Computed values

LDA predicts that FrTl2TaO4 in I-42m has a calculated band gap of 0.69 eV.
mBEEF predicts that MgTe in R3m has a calculated band gap of 3.43 eV. Measurements on MgTe (zincblende, F-43m) find a band gap of 3.4 eV (direct, low temperature).
r2SCAN+SOC predicts that Mg3Ti2 in R-3m (in the unit cell of Mg3Hf2) has a calculated band gap of 0.00 eV.
PBE0 predicts that SnBi4S7 in P-3m1 (+1.2% uniaxial strain parallel to [11-20]) has a calculated band gap of 1.62 eV.
GFN1-xTB (tight binding) predicts that ε-TiO ((0001) in-plane biaxial strain of +3%) has a calculated band gap of 0.00 eV.
HSE12 predicts that SrCuO2 in Cmmm has a calculated band gap of 0.00 eV. In the lab, SrCuO2 (phase not stated) shows an optical gap of 1.8 eV (charge-transfer gap).
WC gives InS in Pnnm (remark: doubtful: the result may owe much to the strain of another method's geometry) a calculated band gap of 1.32 eV. As measured, InS (Pnnm) has a band gap of 1.9 eV (single crystal, 300 K, optical measurements).
TASK predicts that CaV2O6 in C2/m (-4.5% biaxial strain in the (001) plane) has a calculated band gap of 3.69 eV.
HSE06 predicts that In3Ga2AsSb4 in R3m (-2.25% uniaxial strain parallel to [0001]) has a calculated band gap of 0.24 eV.
HSE06 gives AlInGa2As3Sb in Amm2 ((001) in-plane biaxial strain of +3%) a calculated band gap of 0.34 eV.
rev-vdW-DF2 predicts that beta-SrCN2 in R-3m (at 8 GPa) has a calculated band gap of 3.27 eV.
HSE12 gives CrCu2Pd in P4/mmm (on the lattice of CrPt2Pd) a calculated band gap of 0.00 eV.